First-principles data

brookite titania(010) surface in Pbca, d_slab = 9.3 Å / PBE / VBM depth below vacuum 7.90 eV [observed: TiO2 (anatase, I41/amd): ionisation energy = 7.3 eV (valence band maximum relative to vacuum)]
ε-titanium monoxide / LDA (remark: doubtful) / density of electronic states g(E) within roughly 0.2 eV on either side of the Fermi level 0.135 states/eV per atom
chromium diantimonide in Pnnm / MACE-MPA-0 (machine-learned potential) / V/N 22.9 Å3/atom [observed: volume = 22.59 Å³/atom (diffraction)]
AgCuAl(100) surface in Imm2, d_slab = 4.5 Å / PBEsol (remark: doubtful) / density of electronic states g(E) within roughly 0.2 eV on either side of the Fermi level 0.378 states/eV per atom
Ga6P5As in P3m1, neutral Ga-on-P antisite (site 3 of 5), 36-atom cell / r2SCAN (remark: doubtful: the moment doesn't fit the electron count, so bands are partly filled on this k-mesh) / net spin magnetization integrated over the cell 0.956 Bohr magnetons / largest atomic spin magnetic moment 0.122 Bohr magnetons
FeCoB2 in Amm2 / PBE / formation energy -0.35 eV per atom
corundum-type indium(III) oxide(0001) surface in R-3c, d_slab = 4.8 Å / HSE06 / conduction band minimum below the vacuum level 3.90 eV [observed: In2O3 (Ia-3): electron affinity = 4.5 eV]
InGaSeTe, Cd at the In position (Cd_In) in a sheet, Cd doping level: 11.1% / LDA / calculated largest gap near E_F 0.309 eV / calculated ε(lowest unoccupied) − ε(highest occupied) 0.000 eV
tungsten diselenide, neutral antisite Se on the W sublattice (Se_W) in a sheet, 36-site supercell, μ_W at the W-rich limit / PW91 (remark: doubtful: it includes the strain energy of another functional's geometry) / formation enthalpy 5.97 eV
Sn2SiGeSe8, two-dimensional crystal / PET-OMAD-S (machine-learned potential) / ΔE_mix vs. isostructural 2D SnGeSe4 and 2D SnSiSe4 -0.534 meV atom⁻¹
Ge3C in R3m, neutral Ge vacancy (next to 1 C), 28-atom cell / r2SCAN / density of electronic states g(E) within roughly 0.4 eV on either side of the Fermi level 0.157 states/eV per atom
L12 AuCu3 in Pm-3m, (111) surface, 6.5 Å film / revPBE (remark: doubtful: the k-mesh, or the interpolation on it, may be too coarse) / surface energy γ 1.28 J m⁻²
SnGe2SiO8 in Pmmn / MACE-MPA-0 (machine-learned potential) / formation energy -1.98 eV per atom
Janus SnSSe in P3m1, sheet, 3 layers / HSE06@PBE / calculated band gap E_g 1.26 eV [observed: SnSSe (alloy, P-3m1): band gap = 1.59 eV (nanostructure, diffuse reflectance)]
rock-salt TiC in Fm-3m / r²SCAN+rVV10 / Voigt-Reuss-Hill Poisson ratio ν_VRH 0.205 / polycrystalline longitudinal sound velocity 10.36 km s⁻¹ / polycrystalline shear wave velocity 6.310 km s⁻¹ / Debye temperature (elastic) 960.5 K [observed: Poisson's ratio = 0.19 (ceramic, 298 K, hot-pressed, pulse echo overlap), longitudinal speed of sound = 10.12 km/s (ceramic, ultrasonic pulse-echo), transverse speed of sound = 6.1 km/s (ceramic, 96% dense, pulse-echo ultrasonic), Debye temperature = 935 K (single crystal, 295 K, from elastic constants, ultrasonic coherent pulse/cw velocities along [110])]
TiMoN2 in P-6m2 / LAK / density of electronic states g(E) within roughly 0.4 eV on either side of the Fermi level 0.438 states/eV per atom
ordered Cs0.2K0.8 in C2/m / LDA / unit-cell edge length a 21.37 Å / lattice constant b 7.271 Å / c lattice constant 4.540 Å / ρ 1.373 g/cc / mean NN distance 4.359 Å / angle β between the conventional lattice vectors a and c 97.32 deg
zinc-blende gallium bismuthide(110) surface, d_slab = 6.7 Å / PET-OMat-S (machine-learned potential) / surface energy γ 0.32 J m⁻²
iron thiogallate, Cu at the Fe position (Cu_Fe) in a sheet, 1 in every 4 substituted / PET-OMat-S (machine-learned potential) / substitution energy -0.63 eV
GaSc2N3(10-10) surface in P-3m1, d_slab = 8.2 Å / PW91 / calculated band gap E_g 0.80 eV
RbMgBO3 in P63/mmc, No. 194, substitutional Zn impurity at the B site, 1 in 6 / PBEsol (remark: doubtful: the moment doesn't fit the electron count, so bands are partly filled on this k-mesh) / net spin magnetization integrated over the cell 0.876 Bohr magnetons / largest atomic spin magnetic moment 0.135 Bohr magnetons
YIn2N3(001) surface in Immm, d_slab = 10.0 Å / PBE / surface energy γ 1.88 J m⁻²
Ni4GeSi3 in R3, Fe substituting for Ni (next to 1 Ge, 6 Ni and 6 Si), 6.25% Fe / r2SCAN / unit-cell edge length a 6.351 Å / c lattice constant 7.867 Å / average distance from the impurity site to the 13 nearest atoms 2.574 Å / relative variation of the volume per atom -0.766 %
ZrSn3S8 in P2/m / MACE-MPA-0+D3(BJ) (machine-learned potential) (remark: without LO-TO splitting) / maximum zone-center phonon frequency (no LO-TO splitting) 324 1/cm